Calculated properties

cubic BaZrO3 (Pm-3m)
functional: HSE06
computed E_g^dir: 4.97 eV
computed E_g (with SOC): 4.66 eV
experimental value: smallest direct gap 5.3 eV (cubic perovskite, Gamma-Gamma), band gap 5.1 eV (powder, UV-vis diffuse reflectance)

pyrochlore cadmium pyrotantalate
functional: r²SCAN
formation energy per atom: -2.51 eV per atom

rhabdophane-type samarium(III) phosphate (P6_422)
functional: PBEsol
ΔE(f → empty bands) in the Hubbard-I limit: 8.0 eV

orthorhombic TaW (Cmmm), Ne in an interstitial position (Ne_i)
functional: r²SCAN
E_b of one added Ne atom: -9.21 eV
excess volume of the cell with one added Ne atom over the pristine cell: 17.7 Å3
M_tot(host cell + one Ne atom) − M_tot(host cell): 0.00 Bohr magnetons

CaCu5-type SrCu5(30-31) surface (P6/mmm)
functional: r²SCAN
E_surf: 1.13 J/m²

tetragonal Ti8N5 (P-4m2), germanium dissolved at low concentration
functional: PBEsol
enthalpy of dissolution per Ge atom: 2.33 eV
solution energy of Ge at the solubility limit: 3.95 eV
change in crystal volume on incorporating a single germanium impurity: 17.8 Å3

tetragonal Ca4As2Te (I-42d)
functional: r²SCAN+rVV10
density: 3.91 g/cm^3
formation energy with respect to competing phases: -12 meV per atom
atomization energy per atom: 4.05 eV per atom

tetragonal TbZrSb (I4/mmm)
functional: PBEsol
shear modulus: 44 GPa
Young's modulus of elasticity: 113 GPa

cubic MgMo2O4 (Fd-3m), start: r²SCAN
functional: G0W0@r²SCAN
E_g (G0W0/r2SCAN): 2.29 eV
smallest same-spin direct gap from G0W0 on top of r²SCAN: 2.29 eV
energy separation between spin-up and spin-down conduction band edges from one-shot GW on r2SCAN: 0.00 eV
VBM spin splitting from G0W0 with an r2SCAN starting point: 0.00 eV

tetragonal Cd2SnSe4(101) surface (I-4)
functional: r²SCAN+rVV10
remark: may be polar
E_surf: 0.69 J/m²

orthorhombic Bi2WO6 (bismuth tungsten oxide) (Aea2), (110) facet, atoms: as cut, against: InP
functional: r²SCAN
ionization potential (semilocal DFT): 5.86 eV
electron affinity (semilocal DFT): 3.13 eV

Ti6C (P-31m)
functional: r²SCAN
compression modulus: 132 GPa

hexagonal Zr3Al(20-21) surface (P6_3/mmc)
functional: r²SCAN
WF: 3.85 eV

Ag2HgSnTeSe3 (Cm)
functional: HSE06+D3
computed E_g^dir: 0.36 eV
computed E_g (with SOC): 0.29 eV
density: 6.65 g/cm^3
formation energy with respect to competing phases: 45 meV per atom

tetragonal SrPd2Zn2(001) surface (I4/mmm)
functional: the study of adsorption in HSE06+D4 (starting from r²SCAN's structures)
E_ads(H) from HSE06+D4: -0.513 eV

orthorhombic Ca3Ni4Ge4(411) surface (Immm), spin-paired calculation
functional: r²SCAN
E_surf: 0.96 J/m²

orthorhombic Zr4CuN2 (Cmcm), S in an interstitial position (S_i)
functional: r²SCAN
remark: with one N atom pushed out of its site
excess volume of the cell with one added S atom over the pristine cell: 21.3 Å3

cubic Pb15SbSe16 (Im-3m)
functional: r²SCAN+rVV10
shear modulus: 23 GPa
Young's modulus of elasticity: 61 GPa

orthorhombic Ni2CrSe4(001) surface (Imma)
functional: r²SCAN
E_surf: 0.51 J/m²

rhombohedral LuSc15W16N48 (R3)
functional: r²SCANh
formation energy per atom: -1.09 eV per atom

trigonal MgZnTe2 (P3m1)
functional: py-sc-fermi, on r²SCAN's energies with HSE06's band edges
log10 valence-band hole density (cm⁻³, T = 300 K): 11.6

Mn6Fe7 (C2/m)
functional: r²SCAN
site magnetic moment (max.): 3.53 Bohr magnetons
spontaneous magnetization: 1.56 T
magnitude of the spin polarisation P at the Fermi energy: 4 %
energy gain of the FM state over the most stable alternative spin configuration: -82 meV per magnetic atom

Nb2GeN (P63/mmc), (10-10) surface
functional: r²SCAN
E_surf: 1.51 J/m²

c-Zr3N4 (I-43d), interstitial Be
functional: r²SCAN
remark: may include the filling of a band
E_b of one added Be atom: -2.64 eV